Simulation summary

Within DFT (LDA), RbMnSb [#129] (remark: not the ground state) is found to have a density of states within about 0.2 eV of the Fermi energy of 0.784 states/eV per atom, a spin polarization ratio near the Fermi energy of -17.40 % and a largest single-site spin moment (m_max) of 3.639 Bohr magnetons. In experiments on RbMnSb (P4/nmm), the ordered moment is 4.22 μB (powder, for Mn, 9.9 K, neutron diffraction).
Within DFT-r2SCAN, CoPdAs [#216] is found to have a density of states within about 0.2 eV of the Fermi energy of 0.798 states/eV per atom, an average Fermi velocity of 3.104 10⁵ m/s and a relative total energy (P4/nmm phase taken as zero) of 228.2 meV/atom.
Hf₅Sb₄ [#87] was studied in SCAN, where its density of states within about 0.2 eV of the Fermi energy equals 0.816 states/eV per atom.
Within DFT-HSE06, SrCuMnGe2 [I-4m2] (+1% uniaxial strain along [001]) is found to have a density of states within about 0.2 eV of the Fermi energy of 0.225 states/eV per atom, a spin polarization ratio near the Fermi energy of 25.53 % and a largest single-site spin moment (m_max) of 4.263 Bohr magnetons.
Within AM05, La₅Ag₄Si [#123] is found to have a density of states within about 0.2 eV of the Fermi energy of 1.052 states/eV per atom.
Within WC, BaZrPd₂Sb₂ [#164] is found to have a density of states within about 0.2 eV of the Fermi energy of 0.489 states/eV per atom.
W5Mo4 [I4/mmm] (+1.5% uniaxial strain along [110]) was studied in DFT-r2SCAN, where its density of states within about 0.2 eV of the Fermi energy equals 0.457 states/eV per atom, its strain energy equals 3.911 meV/atom and its axial stress under uniaxial loading (tensile positive) equals 5.321 GPa.
VPt₂S₄Te₂ [#12] was studied in DFT (LDA), where its density of states within about 0.2 eV of the Fermi energy equals 0.451 states/eV per atom and its largest single-site spin moment (m_max) equals 1.298 Bohr magnetons.
Ag₃BiSe₄ [#121] (+2.4% biaxial strain in the (001) plane) was studied in DFT-r2SCAN, where its density of states within about 0.2 eV of the Fermi energy equals 0.529 states/eV per atom, its strain energy equals 2.634 meV/atom and its mean in-plane stress (negative in compression) equals 0.592 GPa.
Within DFT-PBEsol, Cr₂Rh₃ [#139] is found to have a density of states within about 0.2 eV of the Fermi energy of 1.430 states/eV per atom, a spin polarization ratio near the Fermi energy of 52.94 % and a largest single-site spin moment (m_max) of 1.837 Bohr magnetons.
FePt2Ga [P4/mmm] was studied in DFT-PBEsol, where its density of states within about 0.2 eV of the Fermi energy equals 0.867 states/eV per atom, its average Fermi velocity equals 1.932 10⁵ m/s, its spin polarization ratio near the Fermi energy equals -85.61 %, its largest single-site spin moment (m_max) equals 2.793 Bohr magnetons, its orbital magnetic moment of the most magnetic element equals 0.129 Bohr magnetons and its VRH shear modulus G equals 73.80 GPa.
FePdS₂ [#187] was studied in r²SCAN+rVV10, where its density of states within about 0.2 eV of the Fermi energy equals 0.543 states/eV per atom, its average Fermi velocity equals 3.916 10⁵ m/s, its spin polarization ratio near the Fermi energy equals 31.18 % and its largest single-site spin moment (m_max) equals 2.539 Bohr magnetons.
VC [P-6m2] was studied in TASK, where its density of states within about 0.2 eV of the Fermi energy equals 0.270 states/eV per atom, its average Fermi velocity equals 4.365 10⁵ m/s, its spin polarization ratio near the Fermi energy equals 19.43 % and its largest single-site spin moment (m_max) equals 0.917 Bohr magnetons.
Ta2VSiC4 [P3m1] was studied in r²SCAN+rVV10, where its density of states within about 0.2 eV of the Fermi energy equals 0.288 states/eV per atom.
Sc₂TaMn [#44] was studied in DFT-PBEsol, where its density of states within about 0.2 eV of the Fermi energy equals 0.869 states/eV per atom, its average Fermi velocity equals 2.699 10⁵ m/s, its VRH shear modulus G equals 57.74 GPa, its VRH-averaged elastic modulus E equals 147.1 GPa, its ν_H equals 0.274 and its isotropic aggregate V_P equals 4.952 km s⁻¹.
Co₃Cu₅ [#99] was studied in DFT-r2SCAN, where its density of states within about 0.2 eV of the Fermi energy equals 0.498 states/eV per atom, its spin polarization ratio near the Fermi energy equals -53.12 % and its largest single-site spin moment (m_max) equals 1.900 Bohr magnetons.
Within HISS, MoRu4Al3 [P4/mmm] is found to have a density of states within about 0.2 eV of the Fermi energy of 0.213 states/eV per atom, a VRH shear modulus G of 149.4 GPa, a VRH-averaged elastic modulus E of 377.8 GPa, an elastic constant C11 of 471.2 GPa, an elastic constant C12 of 173.7 GPa and an elastic constant C13 of 158.0 GPa.
FePtPd₃Cu₃ [#25] was studied in DFT-r2SCAN, where its density of states within about 0.2 eV of the Fermi energy equals 0.438 states/eV per atom, its spin polarization ratio near the Fermi energy equals -16.77 % and its largest single-site spin moment (m_max) equals 3.408 Bohr magnetons.
Ti₇Cu [#139] was studied in DFT-PBEsol, where its density of states within about 0.2 eV of the Fermi energy equals 1.327 states/eV per atom.
Ti₄GaSiC₂ [#187] was studied in DFT-r2SCAN, where its density of states within about 0.2 eV of the Fermi energy equals 0.344 states/eV per atom.
Within DFT (LDA), Ni₃O [#182] (on the lattice of Ni3N) is found to have a density of states within about 0.2 eV of the Fermi energy of 1.320 states/eV per atom and a largest single-site spin moment (m_max) of 0.000 Bohr magnetons.
Within vdW-DF3-opt2, PbCdSnTe3 [P3m1] is found to have a density of states within about 0.2 eV of the Fermi energy of 0.103 states/eV per atom.
Co2NiAl5 [I4mm] (+2.4% uniaxial strain along [100]) was studied in r²SCAN+rVV10, where its density of states within about 0.2 eV of the Fermi energy equals 0.451 states/eV per atom.
Within rVV10, ordered SiS₁.₅Se₀.₅ [#42] (at 12 GPa) is found to have a density of states within about 0.2 eV of the Fermi energy of 0.405 states/eV per atom.